Calculated properties

Cd2TeSe (P-4m2)
functional: PET-OMAD-S (machine-learned potential)
K_0: 45 GPa

zirconium (Zr) (Fm-3m, cubic), (111) surface, film 10.3 angstroms in thickness
functional: PET-MAD-S 1.6 (machine-learned potential)
surface energy σ: 1.72 J/m2
observed: Zr (α (hcp), P63/mmc): mean surface energy = 1.9 J/m²

MoW3S2Se6 (P3m1, trigonal), neutral antisite S on the Se sublattice (site 3 of 6), 36-site supercell, all Δμ = 0 relative to the elemental phases
functional: PET-OMat-S (machine-learned potential)
remark: doubtful: it includes the strain energy of another functional's geometry
ΔE_f: -0.53 eV

cadmium metagermanate (CdGeO3) (R-3c, rhombohedral)
functional: GGA-PBEsol
volume per atom: 10.4 Å³/atom
observed: CdGeO3 (C2/c): volume = 12.98 Å³/atom (diffraction)

Si3Ge2Sn (P3m1), neutral Si-on-Sn antisite, 24-atom cell, from the pure elements
functional: r²SCAN
remark: doubtful: it includes the strain energy of another functional's geometry
ΔE_f: -0.45 eV

SnHfO4 (P21/c, monoclinic), (010) surface, film 4.8 angstroms in thickness
functional: GGA-PBE
remark: doubtful: it includes the strain energy of another functional's geometry
surface energy σ: 1.17 J/m2

HfMoCN (P3m1), (11-20) surface, 4.5 Å film
functional: GGA-PBEsol
surface energy σ: 2.95 J/m2

Ni4W (I4/m, tetragonal)
functional: GGA-PBE
N(E) within ~0.2 eV of E_F: 0.907 states/eV per atom

cadmium chloride (CdCl2) (R-3m, rhombohedral), 2D slab, N = 2 layers
functional: PET-MAD-S 1.6+D3(BJ) (machine-learned potential)
cleavage energy: 0.23 J/m2

AlZr2N MAX phase, (10-10) surface, film 11.3 angstroms in thickness
functional: PET-OMat-S (machine-learned potential)
surface energy σ: 1.95 J/m2

SnAlNb6 (Pm-3, cubic)
functional: DFT-LDA
remark: doubtful: the cell and its end members may not have kept one structure
mixing enthalpy with respect to Pm-3n Nb3Al and Pm-3n Nb3Sn: 2.042 meV/atom

NiCoHfSi2 (I-4m2, tetragonal), (100) surface, film 5.5 angstroms in thickness
functional: GGA-PBE
remark: doubtful: it includes the strain energy of another functional's geometry
surface energy σ: 2.48 J/m2